Calculated properties

Q: What does N12 give for MgHg4STe4 (I-4m2) (+1.5% biaxial strain in the (001) plane)?
A: The V/N is 33.1 Å³/atom.

Task: estimate the DFT-r2SCAN result for LiCa2PSe (P4/mmm).
Answer: V/N 26.2 Å³/atom

Task: estimate the SevenNet-0 (machine-learned potential) result for CsCl-type RhIn (Pm-3m).
Answer: V/N 17.0 Å³/atom
In the lab, it shows a volume of 16.32 Å³/atom (diffraction).

Task: estimate the MS1 result for ordered Mg0.5Zn0.5O (Cmmm) (+0.75% isotropic strain within the (001) plane).
Answer: V/N 12.7 Å³/atom

Task: estimate the DFT-r2SCAN result for Be2SnSiAs4 (I-4) (-0.8% isotropic strain within the (110) plane).
Answer: V/N 20.3 Å³/atom

Task: estimate the HISS result for Hf2NbGa (P4/mmm).
Answer: V/N 19.4 Å³/atom

Q: What does LAK give for Mg2AgPtSb2 (P-4m2)?
A: The V/N is 22.8 Å³/atom.

Q: What does r2SCAN+rVV10 give for TiCrN (P4/nmm)?
A: The V/N is 10.2 Å³/atom.

Q: What does PET-OMat-S (machine-learned potential) give for strontium zinc oxide (R-3m)?
A: The V/N is 13.5 Å³/atom.
As measured, SrZnO2 (Pnma) has a volume of 13.90 Å³/atom (diffraction).

Q: What does BEEF-vdW give for CNb2 (P-3m1)?
A: The V/N is 14.2 Å³/atom.

Q: What does DFT-PBEsol give for VAu (Cmmm)?
A: The V/N is 15.0 Å³/atom.

Q: What does DFT-r2SCAN give for CsKTl2Pb2 (P4mm)?
A: The V/N is 40.1 Å³/atom.

Q: What does DFT-PBEsol give for Au2AgCuIn2 (C2)?
A: The V/N is 18.0 Å³/atom.

Task: estimate the PET-MAD-S 1.6 (machine-learned potential) result for HfIrCu (Cmcm) (-2.25% isotropic strain within the (010) plane).
Answer: V/N 15.8 Å³/atom

Task: estimate the CHGNet 0.3.0+D3(BJ) (machine-learned potential) result for ordered Ga0.25Al0.75N (R3m) (+1% isotropic strain within the (0001) plane).
Answer: V/N 10.8 Å³/atom

Q: What does MACE-MPA-0 (machine-learned potential) give for SrAu2AgZn2 (P-3m1)?
A: The V/N is 21.4 Å³/atom.

Task: estimate the PET-OMAD-S (machine-learned potential) result for Ba2TlSbO6 (I4/m) (4 GPa).
Answer: V/N 14.4 Å³/atom

Task: estimate the DFT-PBEsol result for ScLiGa2 (R-3m).
Answer: V/N 17.1 Å³/atom

Q: What does DFT-PBEsol give for GaAl4PSb4 (R3m)?
A: The V/N is 27.2 Å³/atom.

Q: What does SevenNet-0 (machine-learned potential) give for lithium magnesium borate (P-1)?
A: The V/N is 9.9 Å³/atom.

Task: estimate the PET-OMat-S (machine-learned potential) result for D022 TaNi3 (I4/mmm) (+2.4% isotropic strain within the (100) plane).
Answer: V/N 12.5 Å³/atom
Experimentally, unstrained TaNi3 (I4/mmm) has a volume of 12.26 Å³/atom (diffraction).

Task: estimate the r2SCAN+D3(BJ)+SOC result for Zr6AuSn (Pm-3).
Answer: V/N 21.1 Å³/atom

Task: estimate the DFT-PBEsol result for Ag2CuAl (Pmmm).
Answer: V/N 14.9 Å³/atom

Q: What does DFT-r2SCAN give for InGa2Zn (R-3m)?
A: The V/N is 19.6 Å³/atom.

Q: What does DFT-r2SCAN give for B2NAs (P-4m2) ([001] axis strained uniaxially by -1.6%)?
A: The V/N is 9.5 Å³/atom.

Q: What does PET-MAD-S 1.6 (machine-learned potential) give for 8H-SiC (P63mc) (at 2 GPa)?
A: The V/N is 10.3 Å³/atom.
In experiments on SiC (8-layer polytype, P63mc) at ambient pressure, the volume is 10.34 Å³/atom (diffraction).

Q: What does PET-OMat-S+D3(BJ) (machine-learned potential) give for α-platinum dioxide (P6_3mc) (-2% isotropic strain within the (0001) plane)?
A: The V/N is 11.8 Å³/atom.

Task: estimate the rVV10 result for NbMoS4 (Pm).
Answer: V/N 19.1 Å³/atom

Task: estimate the DFT-r2SCAN result for Rb5NaO2Te (P4/mmm).
Answer: V/N 35.7 Å³/atom

Task: estimate the DFT-HSE06 result for TiAuIn (P6_3/mmc).
Answer: V/N 18.4 Å³/atom

Q: What does DFT-PBEsol give for Nb6MoPt (Pm-3)?
A: The V/N is 17.1 Å³/atom.

Q: What does DFT-PBEsol give for Be2ZnCdSe4 (Pm)?
A: The V/N is 20.6 Å³/atom.